crystal  symmetry  case  functional  remark  work function φ [eV]  experimental value
orthorhombic Nb2WVO8  Cmm2, No. 35  (010) surface plane, 6.8 Å film  GGA-PBEsol  not the ground state  5.01  -
gold (Au)  -  (110) slab, about 9 Å thick  rSCAN  -  5.05  -
AlB2-type TiB2  P6/mmm  (11-20) surface, 10.6 Å film  GGA-PBE  -  4.69  TiB2 (P6/mmm): work function = 3.95 eV (probably effective work function, thermionic emission)
2H-TaS2  P63/mmc  sheet, 1 layer  PBE+D3(BJ)  -  5.92  TaS2 (P63/mmc): work function = 5.6 eV
CoPtGeSi  P21  (100) surface, 14.4 Å film  r²SCAN  -  4.77  -
hafnium trisulfide (HfS3)  -  As substituting for S (4-fold site) in a sheet, 8.33% As  HSE  -  5.84  -
orthorhombic CaAg  Cmcm, No. 63  (010) surface plane, 11.4 Å film  r²SCAN  -  2.72  -
WC-type niobium nitride  -  (11-20) surface plane, 10.4 Å film  GGA-PBE  -  4.05  NbN (phase not stated): work function = 3.92 eV